Formula  Symmetry  Case  measured  Theory  Result
CuCo2Ni  P4/mmm  -  -  LAK  density of states within about 0.2 eV of the Fermi level 0.789 states/eV per atom; mean Fermi velocity 3.143 10⁵ m/s; spin polarisation near the Fermi level -72.30 %; largest spin moment on one atom 1.992 μB
wurtzite MgO  -  at p = 3 GPa  MgO (Fm-3m) at ambient pressure: volume 9.28 Å³/atom (77 K, diffraction)  PW91  volume 11.1 Å³/atom
Be3C2Ge  P63/mmc  -  -  WC  computed band gap 0.00 eV
ordered Cd0.2Zn0.8S  R3m  under uniaxial strain of +2.25% in the [0001] direction  -  PET-MAD-S 1.6 (machine-learned potential)  energy relative to the unstrained cell 3.746 meV/atom; uniaxial stress, positive in tension 2.557 GPa
ZrCuSi2  P4/nmm  -  -  GGA-PBEsol  volume 15.1 Å³/atom
La2ZnPbSi2  Imm2  -  -  GGA-PBEsol  energy of formation -0.52 eV/atom
TiVGe2Si2  F222  -  -  vdW-DF  density of states within about 0.2 eV of the Fermi level 0.427 states/eV per atom
Rb2Ni3GeF12  R-3m  -  -  PBE+U  largest spin moment on one atom 1.840 μB
W2Hf2Se7Te  P3m1  on the lattice of W2Re2Se7Te  -  PBE+D3(BJ)  density of states within about 0.4 eV of the Fermi level 0.347 states/eV per atom
Bi7AsS4  P3m1  -  -  PBE+D3(BJ)  density of states within about 0.4 eV of the Fermi level 0.346 states/eV per atom
cubic CaRuO3  -  using the SrRuO3 cell parameters  -  LDA  net moment 0.19 μB/atom
ordered InP0.5As0.5  Cm  -  -  GFN1-xTB (tight binding)  volume 27.3 Å³/atom